Simulation summary

When PdTe2 (P-3m1) is measured, the plasma energy is 4.5 eV (roughly, in the basal plane, at a low temperature, from the optical conductivity's spectral weight, on a single crystal).
Task: estimate the r²SCAN+rVV10, from the optical spectrum result for 1T-PdTe2.
Answer: Drude plasma frequency 5.64 eV